DFT results

WC run on RhCdTlI6 (P312) finished: average volume per atom = 37.4 Å³/atom
r²SCAN run on GaMg3C (Pm-3m) finished: volumetric mass density = 3.065 g/cm^3, nearest-neighbor distance averaged over all atoms = 2.369 angstrom, a-axis lattice constant = 4.376 angstrom, average nearest-neighbor distance at the 6-coordinate C site = 2.188 angstrom
PBEsol run on Zn3Pb2STe4 (R3m) (remark: doubtful: the gap is so narrow that the bands may be inverted) finished: effective mass of electrons = 0.58 mₑ
rVV10 run on AlSCl (P3m1), +1.5% uniaxial strain along [1-100] finished: average volume per atom = 23.7 Å³/atom
r²SCAN run on GeMo2SiSb2 (P-4m2) finished: formation energy from the elements = -0.02 eV per atom
RPA@r²SCAN run on Zr2HfC3 (P3m1) finished: formation energy from the elements = -0.30 eV per atom
LDA+U+SOC run on AgPdHf2 (P4/mmm) (remark: doubtful) finished: density of states within about 0.2 eV of the Fermi energy = 1.021 states/eV per atom
r²SCAN run on Ge3C (P3m1), -0.8% biaxial strain in the (10-10) plane finished: lattice constant c = 6.037 angstrom, volumetric mass density = 5.641 g/cm^3, nearest-neighbor distance averaged over all atoms = 2.116 angstrom, minimum distance from Ge to its nearest neighbors = 1.997 angstrom, longest center-to-vertex distance in the Ge coordination polyhedron = 2.425 angstrom, out-of-plane strain normal to (10-10) = 0.475 %
PBEsol run on InBaO6I (P312) finished: Voigt–Reuss–Hill shear modulus = 33.86 GPa, modulus of elasticity (Hill average) = 89.44 GPa, second-order elastic constant C11 = 167.5 GPa, second-order elastic constant C12 = 91.88 GPa, second-order elastic constant C13 = 47.96 GPa
PBEsol run on ordered PdIn0.5Al0.5 (P4/mmm) finished: lowest zone-center optical phonon frequency (negative if imaginary) = 89.19 cm-1, ab-plane electron-phonon resistivity at 300 K = 8.730 μΩ cm, phonon-limited electrical resistivity ρ_c at 300 K = 9.693 μΩ cm, dimensionless electron–phonon coupling λ_el-ph = 0.389, electronic mean free path at T = 300 K = 11.85 nm
HSE06 run on YLa2O3 (P-3m1), +2.4% biaxial strain in the (0001) plane finished: calculated energy band gap = 0.00 eV
PET-OMat-S (machine-learned potential) run on Mg2BaS3 (Immm) finished: bulk modulus B_0 = 53 GPa
PBEsol run on Al4Hf2La (I4/mmm) finished: lowest zone-center optical phonon frequency (negative if imaginary) = 64.45 cm-1
r²SCAN run on TiMgLi2Se4 (I-4) (remark: without LO-TO splitting) finished: ω_max(Γ) = 349 cm-1
MACE-MPA-0 (machine-learned potential) run on Al2SrO4 (Fd-3m) finished: average volume per atom = 11.9 Å³/atom [measured: Al2SrO4 (P21): volume 13.71 Å³/atom (diffraction)]
r²SCAN run on InAgSTe (I212121) finished: average volume per atom = 28.9 Å³/atom
PBEsol run on Al2CuNiCo (P3m1) finished: second-order elastic constant C33 = 313.0 GPa, second-order elastic constant C44 = 47.62 GPa, Poisson's ratio ν_H in the Hill approximation = 0.322, polycrystalline longitudinal sound velocity = 6.185 km s⁻¹, transverse acoustic velocity v_T in polycrystalline form = 3.168 km s⁻¹, elastic Debye temperature θ_D = 450.7 K
MACE-MPA-0 (machine-learned potential) run on Pt3Ba (R-3m), -1.5% uniaxial strain along [11-20] finished: average volume per atom = 24.9 Å³/atom
PBEsol+DMFT run on Nb (R-3m) finished: largest local d moment surviving at long times in the paramagnet = 0.141 μB, maximum instantaneous local moment of a d shell = 1.740 μB, quasi-particle mass in units of the bare band mass = 1.115
r²SCAN run on La4SnGe3 (Cm), -3% biaxial strain in the (010) plane, other dimensions held finished: density of states within about 0.2 eV of the Fermi energy = 0.828 states/eV per atom, energy difference ΔE with respect to the unstrained lattice = 28.59 meV atom⁻¹, average in-plane stress (tensile positive) = -5.619 GPa
LDA run on Al2AuPt2Zr3Mg (Amm2) (remark: doubtful: it includes the strain energy of another functional's geometry) finished: formation energy from the elements = -0.83 eV per atom
HSE06 run on Ta2WMoP4 (P-6m2) finished: calculated energy band gap = 0.00 eV
PBEsol run on PbCsBr3 (R-3c), -3% biaxial strain in the (0001) plane finished: energy difference ΔE with respect to the unstrained lattice = 6.174 meV atom⁻¹, average in-plane stress (tensile positive) = -0.804 GPa
LDA run on TiSn2Se6 (P-31m) finished: density of states within about 0.2 eV of the Fermi energy = 0.459 states/eV per atom
LDA run on ZnP2 (I4122) finished: reciprocal of the direction-averaged inverse hole effective mass = 0.248 mₑ [measured: ZnP2 (P21/c): hole mass 4.27 m_e (along a, exciton reflectivity and transmission spectra)]
PET-OMAD-S (machine-learned potential) run on V3HfP2 (I4mm), +0.75% biaxial strain in the (110) plane finished: energy difference ΔE with respect to the unstrained lattice = 1.958 meV atom⁻¹, average in-plane stress (tensile positive) = 3.042 GPa
r²SCAN run on Al3NPAs (Imm2), -1% uniaxial strain along [010] finished: average volume per atom = 17.0 Å³/atom
HSE06 run on Mo3Nb (P4/mmm) finished: density of states within about 0.4 eV of the Fermi energy = 0.396 states/eV per atom, largest normal-mode wavenumber at the simulation cell's Brillouin-zone center = 282.9 cm-1
PBEsol run on FeB (P-6m2), +1.5% biaxial strain in the (11-20) plane (remark: without LO-TO splitting) finished: ω_max(Γ) = 630 cm-1
r²SCAN run on Sn2AgYS4 (P2/m), -1% uniaxial strain along [001] finished: average volume per atom = 23.1 Å³/atom
MS2 run on TlSe-type InGaSe2 (I4/mcm) finished: average volume per atom = 25.2 Å³/atom
PBEsol run on AlRu3Nb2 (Cmmm) finished: lowest zone-center optical phonon frequency (negative if imaginary) = 103.6 cm-1